1. B20 manganese monosilicide(001) surface, film thickness 4.5 Å: GGA-PBE density of electronic states g(E) within roughly 0.2 eV on either side of the Fermi level 0.635 states/eV per atom, spin polarisation near the Fermi level -19.54 %, maximum site-projected spin moment 2.740 Bohr magnetons
2. In2GaSb3(100) surface [#119], film thickness 6.9 Å: GGA-PBE computed VBM–CBM gap 0.21 eV
3. Al3InP2As2 [#42]: GFN1-xTB (tight binding) average volume per atom 22.6 Å³ per atom
4. alpha-PbO2-type titanium dioxide: GGA-PBEsol unit cell dimension a 4.538 Å, unit-cell parameter b 5.495 Å, c-axis lattice parameter 4.879 Å, density ρ 4.361 g/cc, average nearest-neighbor distance 1.867 Å, smallest interatomic separation 1.867 Å; vs experimental value: a = 4.531, b = 5.501, c = 4.906 Å (powder, on the paper's own axes), density 4.39 g/cm³ (srilankite)
5. TiMoN2 [P-6m2], Sb substituting for Mo, 11.1% Sb: vdW-DF-cx density of electronic states g(E) within roughly 0.4 eV on either side of the Fermi level 0.347 states/eV per atom
6. Ti2MoWS8 [#6]: PET-OMat-S (machine-learned potential) (remark: doubtful: it includes the strain energy of another functional's geometry) energy relative to the composition-weighted average of TiMoS4 and TiWS4 in their R3m forms -0.155 meV/atom
7. TaAsP [#8]: GGA-PBE formation energy -0.59 eV per atom
8. SrCu2Ge2 [#139], neutral Cu vacancy (V_Cu), 25 atoms per supercell: GGA-PBEsol average outward relaxation of the first-neighbor shell around the defect -0.045 Å, largest displacement of a host atom 0.099 Å